Simulation summary

With PET-OMAD-S (machine-learned potential), we obtain for Ca2V2Ni11Pd (space group I4/mmm) (at 4 GPa) a mean atomic volume of 12.0 Å3/atom.
With r2SCAN+rVV10, we obtain for MnZr3O8 (space group R-3m) a lowest photon energy hν with α ≥ 10 μm⁻¹ of 2.636 eV, a reflectance (589 nm) of 23.22 %, a n at 589 nm of 2.860, an extinction coefficient at 589 nm of 0.006, a n at 193 nm of 2.463 and an extinction coefficient at 193 nm of 1.174.
With DFT-PBEsol, we obtain for La4NiO8 (space group Cmmm) a mean atomic volume of 13.4 Å3/atom.
Calculations on Ni4In3Sn2Sb (space group P3m1) (-3.6% biaxial strain in the (0001) plane) with DFT (r2SCAN) yield an out-of-plane strain normal to (0001) of 4.182 %.
With PET-OMAD-S (machine-learned potential), we obtain for Pd4Al3Ga3 (space group Pm) (Pm order with 50% unlike pairs) a mean atomic volume of 15.9 Å3/atom.
Calculations on Mg3Hg4Se2Te5 (space group R3m) with SevenNet-0 (machine-learned potential) (remark: without LO-TO splitting) yield a highest optical phonon frequency at Γ of 264 1/cm.
Calculations on C2H6Hg (space group P21/c) (under 0.5 GPa) with HSE06+D3 yield a calculated VBM–CBM gap of 5.11 eV.
Calculations on Sc2InTe (space group P63/mmc) with PET-OMat-S (machine-learned potential) yield a GH of 21.51 GPa, a VRH Young's modulus of 57.77 GPa, an elastic stiffness c11 of 73.29 GPa, an elastic stiffness c12 of 52.01 GPa, an elastic stiffness c13 of 53.04 GPa and an elastic stiffness c33 of 94.31 GPa.
When Ar (P63/mmc) is measured, a = 3.76, c = 6.141 Å (β (hcp, Mg type)). With HSE06+D3, we obtain for hcp Ar (space group P63/mmc) (remark: doubtful: two programs disagree under rVV10) an average nearest-neighbor distance of 3.912 Å, a cell length a of 3.917 Å, a c of 6.384 Å and a mean distance between the argon site and the 12 closest atoms of 3.914 Å.
Calculations on Ni5LiP (space group P4/mmm) (+3% uniaxial strain parallel to [110]) with DFT-PBEsol yield an electronic DOS in a window of about ±0.2 eV centered on the Fermi energy of 1.143 states/eV per atom, a spin polarization near the Fermi level of -19.90 %, a largest on-site spin moment of 0.147 μB, an E_strained − E_unstrained of 5.049 meV/atom and a σ (uniaxial, tension positive) of 4.577 GPa.
Calculations on CsVSe2 (space group C2/c) (collinear AFM, moments changing sign from one (010) plane to the next) with hybrid DFT (HSE06) (remark: doubtful: a missing or small moment may come from starting with too little spin, or none) yield a largest on-site spin moment of 0.000 μB.
When unstrained CeRu2As2 (I4/mmm) is measured, the saturation moment per atom is 0.234 μB (powder, in a saturating field, along c, 2 K, high-field magnetisation along the easy axis). Calculations on CeRu2As2 (space group I4/mmm) (+2% biaxial strain in the (001) plane) with r2SCAN-L yield a magnetic moment per atom of 0.17 Bohr magnetons per atom.
Calculations on Ta5WCr4 (space group P4/mmm) (under 3 GPa) with DFT (r2SCAN) yield a mean atomic volume of 14.9 Å3/atom.
Calculations on HfTi3SiC2 (space group Cmcm) with MACE-MPA-0 (machine-learned potential) yield a mean atomic volume of 13.4 Å3/atom.
Calculations on Sn2CrTe2F2 (space group P-4m2) (+1.5% biaxial strain parallel to (001)) with PBEsol+DMFT (remark: not the ground state) yield a largest screened d-shell local moment in the paramagnetic phase of 4.390 μB and a largest equal-time local magnetic moment of any d shell of 4.474 μB.
Calculations on ZrSn2PtS8 (space group P3m1) (+2% uniaxial strain parallel to [1-100]) with rev-vdW-DF2 yield a hole effective mass (harmonic mean over directions) of 1.623 mₑ, an E_strained − E_unstrained of 3.270 meV/atom and a σ (uniaxial, tension positive) of 2.472 GPa.